[PBE] RuIrCo (Imm2): lattice constant a = 2.676 Å, lattice constant b = 3.696 Å, lattice constant c = 7.893 Å, density = 14.98 g/cm³, mean distance to the nearest neighbour = 2.607 Å, shortest distance from Co to its first shell of neighbours = 2.621 Å
[PET-OMat-S (machine-learned potential)] C15 ZrMo2, +1.6% biaxial strain in the (001) plane: lowest optical phonon at the zone centre (negative if imaginary) = 158.2 cm⁻¹
[PBEsol] InGa2Al2As5 (R3m): computed band gap = 0.25 eV
[PBE+D3(BJ)] WMoS2Se2 (P-6m2): lattice constant a = 3.211 Å, lattice constant c = 12.46 Å, density = 7.492 g/cm³, mean distance to the nearest neighbour = 2.467 Å, shortest distance from Mo to its first shell of neighbours = 2.514 Å, longest distance from Mo to its first shell of neighbours = 2.514 Å
[PBE] Ge5Si3 (Cm), -3% uniaxial strain along [010]: lattice constant a = 14.89 Å, lattice constant b = 3.858 Å, lattice constant c = 6.939 Å, density = 4.212 g/cm³, mean distance to the nearest neighbour = 2.406 Å, shortest distance from Si to its first shell of neighbours = 2.368 Å
[AM05] MgSnN2 (R3m) (remark: without LO-TO splitting): highest zone-center phonon = 654 cm⁻¹
[PBEsol] aluminum diboride (P6/mmm), -1.5% biaxial strain in the (0001) plane (remark: without LO-TO splitting): highest zone-center phonon = 1048 cm⁻¹; vs measured: unstrained AlB2 (hexagonal AlB2-type, P6/mmm): highest zone-centre phonon = 980 cm⁻¹ (Raman scattering)
[HSE06@PBE] GeSi2N4 (Cc), +0.8% uniaxial strain along [100]: computed band gap = 4.72 eV
[LDA] AlGe2TaO6 (Fm-3m), at 8 GPa: computed smallest direct gap = 1.964 eV
[AM05] Sn (I-43d): density of states within about 0.2 eV of the Fermi level = 0.587 states/eV per atom
[PET-OMAD-S (machine-learned potential)] InAlN2 (P-6m2): volume = 12.6 Å³ per atom
[PET-OMat-S (machine-learned potential)] GaAlAsSb (R3m) (remark: without LO-TO splitting): highest zone-center phonon = 346 cm⁻¹
[MEAM (force field)] Mn2Fe3Ni5 (P2/m) (remark: doubtful: it relaxed to a cell whose proportions differ from the given one's by over 8%): shear modulus (Hill average) = 61.86 GPa, Young's modulus (Hill average) = 165.6 GPa, Poisson's ratio (Hill average) = 0.338, longitudinal speed of sound in a polycrystal = 5.561 km/s, transverse speed of sound in a polycrystal = 2.748 km/s, elastic Debye temperature = 406.1 K
[PBEsol] Nb2CN (R-3m), -1% biaxial strain in the (10-10) plane: density of states within about 0.2 eV of the Fermi level = 0.314 states/eV per atom, mean Fermi velocity = 7.258 10⁵ m/s, energy relative to the unstrained cell = 4.222 meV/atom, mean in-plane stress, positive in tension = -6.121 GPa
[PBE] bismuth selenochloride (Pnma), at 4.5 GPa: lowest optical phonon at the zone centre (negative if imaginary) = 30.08 cm⁻¹, mean electronic relative permittivity = 9.659, long-wavelength refractive index (mean over directions) = 3.108
[PBE] Y2TaNbO8 (Immm), at 10 GPa: longest distance from Ta to its first shell of neighbours = 2.034 Å, change in volume = -5.207 %